First-principles data

ordered Ge0.75Sn0.25 [P-4m2] by PBE => C33 86.19 GPa, C44 41.68 GPa, Voigt-Reuss-Hill Poisson ratio ν_VRH 0.231, empirically estimated Vickers hardness 5.129 GPa, aggregate compressional wave velocity V_P 4.324 km s⁻¹, speed of sound (shear waves, polycrystal) 2.556 km s⁻¹
tetragonal rutile tin dioxide, -0.75% uniaxial strain along [100] by r2SCAN => volume per atom 12.1 Å^3/atom [measured: unstrained SnO2 (P42/mnm): volume 11.91 Å³/atom (diffraction)]
FeVAs2 [P-3m1] by PET-OMat-S (machine-learned potential) => C44 138.6 GPa, Voigt-Reuss-Hill Poisson ratio ν_VRH 0.309, aggregate compressional wave velocity V_P 5.299 km s⁻¹, speed of sound (shear waves, polycrystal) 2.784 km s⁻¹, elastic Debye temperature θ_D 376.5 K
Sr2CaTi2O7 [I4mm] by revPBE => computed band gap 1.84 eV